Simulation summary

Experimentally, Bi2Te3 (R-3m) has a volume of 33.95 Å³/atom (diffraction). Bi2Te3 [C2/m, No. 12] was studied in optB86b-vdW, where its V/N equals 34 Å^3/atom.

Experimentally, ZnSb2O6 (P42/mnm) has a volume of 11.19 Å³/atom (diffraction). ordoñezite (ZnSb2O6) was studied in DFT-r2SCAN, where its V/N equals 11 Å^3/atom.

When YTiO3 (Pnma) is measured, the volume is 11.47 Å³/atom (127 K, diffraction). perovskite YTiO3 [Pnma, No. 62] was studied in r2SCAN+U, where its V/N equals 12 Å^3/atom.

As measured, Dy6FeTe2 (P-62m) has a volume of 26.18 Å³/atom (diffraction). Within r2SCAN+rVV10, Dy6FeTe2 [P-62m] is found to have a V/N of 26 Å^3/atom.

NaScSnO4 [Pmc21] was studied in DFT-HSE06, where its V/N equals 12 Å^3/atom.

Within DFT-r2SCAN, VFe6Ge [P4/mmm, No. 123] is found to have a V/N of 12 Å^3/atom.

Mg2ZnO3 [Immm, No. 71] was studied in DFT-HSE06, where its V/N equals 9 Å^3/atom.

Within HSE06+D3, Ga2S5 [C2/c, No. 15] is found to have a V/N of 21 Å^3/atom.

NdScSe3 [Pnma] was studied in r2SCAN+rVV10, where its V/N equals 24 Å^3/atom.

In2(CN2)3 [R-3c, No. 167] was studied in DFT-r2SCAN, where its V/N equals 14 Å^3/atom.

Within DFT-r2SCAN, Sr5Ge2Bi [I4/mcm, No. 140] is found to have a V/N of 34 Å^3/atom.

Within DFT-r2SCAN, Cu2AlBSe4 [I-4, No. 82] is found to have a V/N of 19 Å^3/atom.